DFT results

NaLa<sub>2</sub>Ga<sub>3</sub>GeAs<sub>4</sub>O<sub>2</sub> in P3m1, no. 156, temperature: 300 | Boltzmann equation in r2SCAN (remark: without scattering by electrons) | directionally averaged lattice thermal conductivity κ<sub>L</sub> at 300 K from the r2SCAN phonon BTE 5.17 W m⁻¹ K⁻¹ | r2SCAN phonon thermal conductivity κ<sub>ph</sub> in the direction of poorest heat conduction at 300 K 0.76 W m⁻¹ K⁻¹ | r2SCAN anisotropy ratio (max/min) of the lattice thermal conductivity κ<sub>L</sub> at 300 K 9.7
AuSi<sub>2</sub> in Pbca, no. 61 | HSE | calculated energy band gap 0.00 eV
Ni2PdPtO6 in #146 | r2SCAN+U | formation energy from the elements -0.89 eV per atom
NiPt<sub>3</sub>O<sub>6</sub> in Pbam, no. 55 | r2SCAN+U | mass per unit volume 11.03 g/cc | signed distance to the hull of all other phases (positive above) -24 meV/atom
Pa<sub>2</sub>FeB<sub>10</sub> in Pbam, no. 55 | r²SCAN | calculated energy band gap 0.00 eV
Ba<sub>3</sub>Pb<sub>3</sub>Ti<sub>5</sub>SnO<sub>18</sub> in Cm, no. 8 | r²SCAN | formation energy from the elements -2.81 eV per atom
CdGa<sub>18</sub>P<sub>18</sub>S in R3, no. 146, NM calculation | r2SCANh | cell volume per atom 20.4 Å³ per atom
ThB<sub>4</sub> in P4/mbm, no. 127 | r²SCAN | cell volume per atom 10.9 Å³ per atom [experiment: volume 10.83 Å³/atom (diffraction)]
Tc<sub>2</sub>GaAlGeSi in P4mm, no. 99 | HSEsol, of the electrons alone, at long wavelengths | birefringence 0.297 | optical refractive index 4.117
(210)-oriented Sn<sub>4</sub>GeSe<sub>5</sub> surface in Pnma, no. 62 | r2SCAN+rVV10 | surface formation energy 0.39 J m-2
Ca<sub>2</sub>Pt<sub>3</sub>In in R-3m, no. 166, spin-orbit: if heavy | Eliashberg theory (on r2SCAN's linear response, with PBEsol's spin-orbit correction) | T<sub>c</sub> (iso. Eliashberg, r2SCAN, incl. any SOC correction) 0.0 K | r2SCAN superconducting critical temperature from the anisotropic Eliashberg equations with any spin–orbit coupling (SOC) correction applied 0.0 K | electron-phonon coupling strength from r²SCAN with any correction for spin-orbit interaction 0.36 | ω<sub>log</sub> (r2SCAN, with any SOC correction) 10.9 meV | electronic heat capacity coefficient calculated with r2SCAN, after any correction for spin-orbit interaction 9.02 mJ/(mol K²) | λ<sub>ep</sub>⟨(ħω)²⟩ in r²SCAN, including any correction for spin–orbit coupling 61 meV²
TlBiSe<sub>2</sub> in P6<sub>3</sub>/mmc, no. 194 | r2SCAN+rVV10 | cell volume per atom 29.5 Å³ per atom